formula & symmetry & system & experiment & theory & remark & result \\
\hline
Hf3ZnCo2Ga3 & No. 174 & - & - & revPBE & - & computed VBM–CBM gap 0.00 eV \\
SnSiO4 & C2221 & - & - & SevenNet-0 (machine-learned potential) & - & V/N 17.8 Å³ per atom \\
Hf2N2Se(10-11) slab & No. 164 & film thickness 5.6 Å & - & vdW-DF & - & workfunction 3.07 eV \\
gamma-InSe & - & two-dimensional structure, 3-layer-thick film & - & PBE+D3(BJ) & - & ionisation energy 5.48 eV \\
WC(11-20) slab & No. 186 & film thickness 9.4 Å & - & r2SCAN & - & density of states N(E) averaged over approximately EF ± 0.2 eV 0.431 states/eV per atom \\
zircon-type BNbO4(110) slab & - & film thickness 6.6 Å & - & PBE & - & electron affinity 5.21 eV \\
CoCl2 & No. 164 & two-dimensional structure, 3-layer-thick film & - & rev-vdW-DF2 & - & maximum site-projected spin moment 2.482 Bohr magnetons \\
cubic ZrN(110) slab & - & film thickness 8.1 Å & - & PBEsol & - & density of states N(E) averaged over approximately EF ± 0.2 eV 0.517 states/eV per atom \\
Bi4SSe3Te2 & No. 12 & two-dimensional structure, 2-layer-thick film & - & PBE0@PBE & - & ionisation energy 5.68 eV \\
MgCdZn2O4(11-20) slab & No. 156 & film thickness 8.4 Å & - & PBE & - & E_surf 0.80 J/m^2 \\
rhombohedral In2O3(0001) slab & - & film thickness 7.3 Å & bulk In2O3 (rhombohedral (corundum-type), from the matched diffraction card and hexagonal indexing, R-3c): optical gap = 3.08 eV (powder, UV-visible absorption) & revPBE & - & computed VBM–CBM gap 1.77 eV \\
CuGaSTe(11-20) slab & No. 160 & film thickness 6.0 Å & - & PBEsol & - & electron affinity 4.68 eV \\
RbBiTe2 & No. 194 & - & - & PBEsol & - & a-axis length 4.531 angstrom; c lattice constant 16.98 angstrom \\
zinc-blende SnGe & - & Sb_{Sn} center, 1 out of 16 & - & PBEsol & - & a-axis length 6.139 angstrom; mean dopant–neighbour distance over the 4 closest atoms 2.695 angstrom; volume change per atom 0.915 % \\
LaSi2NbO8(100) slab & No. 119 & film thickness 3.5 Å & - & PBE & - & ionisation energy 6.66 eV \\
SiC & P-6m2 & sheet, 1 layer & SiC (6H, P63mc): electron affinity = 3.7 eV (300 K) & LDA & - & electron affinity 2.75 eV \\
HfTi3O8 & P2 & neutral Ti vacancy (site 1 of 3), 24-atom cell, from the pure elements & - & PBEsol & - & defect formation enthalpy ΔHf 15.94 eV \\
InGaSeTe & - & neutral V_{Se} center in a sheet, 36-atom simulation cell, with respect to the elemental phases & - & PBEsol & - & defect formation enthalpy ΔHf 3.16 eV \\
SnPtTe4 & No. 10 & - & - & r2SCAN & - & density of states N(E) averaged over approximately EF ± 0.4 eV 0.361 states/eV per atom \\
Sn2S3Se & - & neutral Se_{S} center (site 1 of 3) in a sheet, 36-atom simulation cell, with respect to the elemental phases & - & revPBE & doubtful: it includes the strain energy of another functional's geometry & defect formation enthalpy ΔHf 0.06 eV \\
TaRuN & No. 129 & - & - & r2SCAN & - & density of states N(E) averaged over approximately EF ± 0.2 eV 0.597 states/eV per atom \\
Ga2CS & No. 160 & neutral V_{Ga} center (4-fold site), 28-atom simulation cell, with respect to the elemental phases & - & SCAN & doubtful: it includes the strain energy of another functional's geometry & defect formation enthalpy ΔHf 2.83 eV \\
FeNiB2(010) slab & No. 38 & film thickness 7.1 Å & - & PBEsol & - & workfunction 4.81 eV \\
MoW3Ge4Si4 & No. 107 & - & - & PBEsol & - & a-axis length 4.600 angstrom; c lattice constant 16.00 angstrom \\